Computed values

Calculations on 2H-WTe2 in P63/mmc with HSE yield a calculated Eg of 1.2 eV. In the lab, WTe2 (Pmn21) shows a band gap of 0.07 eV (nanostructure, 1 layer, micro-focus laser ARPES at 30-40 K). Calculations on orthorhombic VTiGe2Si2 in F222 with r²SCAN yield a ΔEf of -0.3 eV per atom. Calculations on trigonal NbTaHf2N4 in P3m1 (P3m1 ordering, 10% unlike pairs) with r²SCAN yield a ΔEf of -1.6 eV per atom. With r²SCAN, we obtain for monoclinic Ta2ZrC3 in C2/m a volume of 12 Å³ per atom. Calculations on hexagonal PdAgCo2 in P-6m2 (-1.6% uniaxial deformation along [1-100]) with GGA-PBE yield a lattice parameter a of 2.673 Å, a lattice constant c of 26.61 Å, a density ρ of 9.933 g/cm³, a nearest-neighbor distance averaged over all atoms of 2.648 Å, a shortest Pd–neighbor distance in the first coordination shell of 2.626 Å and a distance from Pd to its farthest first-shell neighbor of 2.721 Å. Calculations on PbSiGe2 in Pmm2 (+0.8% uniaxial strain along [100]) with PBE+SOC yield a density of states N(E) averaged over approximately EF ± 0.2 eV of 0.080 states/eV per atom. Calculations on rhombohedral Al3InO6 in R-3 (same cell size and shape as InGa3O6) with HSE yield a calculated Eg of 4.4 eV. With GGA-PBE, we obtain for monoclinic SiC in C2/c a volume of 11 Å³ per atom. In the lab, SiC (R3m) shows a volume of 10.36 Å³/atom (diffraction).